Calculations on Cu6Ge (R-3m) with r²SCAN yield a volume of 12.0 A^3/atom.
With r²SCAN, we obtain for Al5C4Zr (P3m1) a volume of 12.7 A^3/atom.
With r²SCAN, we obtain for scrutinyite (O2Pb) a volume of 13.8 A^3/atom. In experiments on it, the volume is 13.49 Å³/atom (diffraction).
With r²SCAN, we obtain for BaGe3S4 (Cmmm) a volume of 23.1 A^3/atom.
Calculations on P2ScTi (P4/mmm) with r²SCAN yield a volume of 17.0 A^3/atom.
With MS-B86bl, we obtain for Al5As2NSb2 (Cm) (at p = 2 GPa) a volume of 22.7 A^3/atom.
With r²SCAN, we obtain for B4Mg (Pnma) (biaxial ε_∥ = -1.2%, (100) plane) a volume of 8.7 A^3/atom. In the lab, unstrained B4Mg (Pnma) shows a volume of 9.04 Å³/atom (diffraction).
With r²SCAN+D3(BJ), we obtain for ordered GaSe0.625S0.375 (P3m1) (at p = 2 GPa) a volume of 22.2 A^3/atom.
Calculations on As2Ga3N2Sb (Pm) with GGA-PBEsol yield a volume of 18.1 A^3/atom.
Calculations on Mo4Se3 (R-3m) with GGA-PBEsol yield a volume of 16.9 A^3/atom.
With HSE06+D3, we obtain for C20H14N2 (P-1) (at 3 GPa) a volume of 7.9 A^3/atom. Measurements on C20H14N2 (P-1) at ambient pressure find a volume of 9.28 Å³/atom (296 K, diffraction).
With r²SCAN, we obtain for GaGeMn6 (P-6m2) a volume of 14.2 A^3/atom.
Calculations on N4Rb2TiW (I-4) with PET-OMat-S (machine-learned potential) yield a volume of 19.2 A^3/atom.
With SevenNet-0 (machine-learned potential), we obtain for NaPdTl2F6 (I4/mmm) a volume of 16.4 A^3/atom.
Calculations on MnPd (P4/mmm) with MS2 yield a volume of 14.4 A^3/atom. In the lab, it shows a volume of 14.84 Å³/atom (diffraction).
Calculations on AsS2Sb2 (C2/m) (biaxial ε_∥ = +4.5%, (100) plane) with HSE06+D3 yield a volume of 25.7 A^3/atom. Experiment gives unstrained AsS2Sb2 (C2/m) a volume of 24.04 Å³/atom (diffraction).
Calculations on NbTe2 (P63/mmc) (biaxial ε_∥ = -1%, (0001) plane) with rev-vdW-DF2 yield a volume of 25.8 A^3/atom. Experiment gives unstrained NbTe2 (C2/m) a volume of 26.20 Å³/atom (diffraction).
With SevenNet-0 (machine-learned potential), we obtain for Al2Mn3PdZr2 (P3m1) (biaxial ε_∥ = -0.8%, (10-10) plane) a volume of 15.7 A^3/atom.
Calculations on BaPRu2Si (I4mm) (uniaxial [001] strain of -1%) with HSE yield a volume of 19.7 A^3/atom.
Calculations on ordered Cd0.875Hg0.125Se0.125Te0.875 (R3m) with r²SCAN yield a volume of 34.5 A^3/atom.
With SevenNet-l3i5 (machine-learned potential), we obtain for PdAl2 (Fm-3m) (-0.5% biaxial strain in the (110) plane) a volume of 17.4 A^3/atom.
With r²SCAN+rVV10, we obtain for Se4SnZr (P2/m) a volume of 26.2 A^3/atom.
Calculations on RhCo6Pt (P-6m2) with GGA-PBEsol yield a volume of 11.5 A^3/atom.
Calculations on CI2Se4 (Pna21) (at p = 6 GPa) with r²SCAN+D3(BJ) yield a volume of 24.0 A^3/atom.